DFT results

Au1 La3 O6 (space group P2/m); PBEsol0; calculated bandgap energy 4.0 eV
In3PAs2 (space group Imm2); r2SCAN meta-GGA; calculated bandgap energy 0.4 eV [measured: In3PAs2 (alloy, F-43m): band gap 0.7 eV (0 K, transmission edge and photoluminescence)]
O3 Sn2 Te2 Zn3 (space group P1); r2SCAN meta-GGA; calculated bandgap energy 0.9 eV
Al6 As1 N5 (space group R3); HSE06 hybrid DFT; calculated bandgap energy 3.2 eV
monoclinic L-histidine (C6H9N3O2); AK13; calculated bandgap energy 4.9 eV
S1 Se5 Ti1 V2 (space group P3m1); DFT-LDA; calculated bandgap energy 0.0 eV
Al4 Ge1 Sb2 Se1 (space group I-42m); PBE0; calculated bandgap energy 2.0 eV
Al1 Ni1 Pd1 Ti1 (space group P-6m2), (10-10) in-plane biaxial strain of -2%; r2SCAN meta-GGA; calculated bandgap energy 0.0 eV